Calculations on RuB (ruthenium monoboride) in P-6m2, No. 187 with GGA-PBEsol (remark: without LO-TO splitting) yield a highest zone-center phonon frequency of 562 cm-1.
Calculations on K2CaIBr3 in Cm, No. 8 (uniaxial [010] strain of +3%) with GGA-PBEsol (remark: without LO-TO splitting) yield a highest zone-center phonon frequency of 201 cm-1.
Calculations on ordered ZnS0.75Se0.25 in P-4m2, No. 115 (at 16 gigapascals) with Stillinger-Weber (force field) (remark: without LO-TO splitting) yield a highest zone-center phonon frequency of 579 cm-1.
With PET-OMat-S (machine-learned potential), we obtain for Ti3Cd2 in R-3m, No. 166 (lattice parameters set to Ti3Al2 values) (remark: without LO-TO splitting) a highest zone-center phonon frequency of 261 cm-1.
With PBEsol+SOC, we obtain for CsPbCO3F in P-6m2 (+1% biaxial strain in the (0001) plane) (remark: without LO-TO splitting) a highest zone-center phonon frequency of 1401 cm-1. In the lab, unstrained CsPbCO3F (P-6m2) shows a highest zone-centre phonon of 1407 cm⁻¹ (vibrational spectroscopy).
Calculations on LiInS2 (lithium indium disulfide) in I4_1/amd, No. 141 with GGA-PBEsol (remark: without LO-TO splitting) yield a highest zone-center phonon frequency of 307 cm-1. Measurements on LiInS2 (Pna21) find a highest zone-centre phonon of 400 cm⁻¹ (at room temperature, by infrared reflectivity, on a single crystal).
With r²SCAN, we obtain for CsRbH4N2 in Pm, No. 6 (biaxially strained by +1.5% in the (001) plane) (remark: without LO-TO splitting) a highest zone-center phonon frequency of 3441 cm-1.
With GGA-PBEsol, we obtain for CrRh4 in I4/m (remark: without LO-TO splitting) a highest zone-center phonon frequency of 234 cm-1.
Calculations on stannite Cu2HgGeS4 (shear strain of +1.12% between the [001] and [110] directions) with MACE-MPA-0+D3(BJ) (machine-learned potential) (remark: without LO-TO splitting) yield a highest zone-center phonon frequency of 351 cm-1.
Calculations on ScSeH in P-6m2, No. 187 with DFT-LDA (remark: without LO-TO splitting) yield a highest zone-center phonon frequency of 1092 cm-1.
With GGA-PBEsol, we obtain for HfNb2Ti3N6 in P312, No. 149 (remark: without LO-TO splitting) a highest zone-center phonon frequency of 589 cm-1.
Calculations on BaMgAuGa2 in Imm2, No. 44 with GGA-PBEsol (remark: without LO-TO splitting) yield a highest zone-center phonon frequency of 235 cm-1.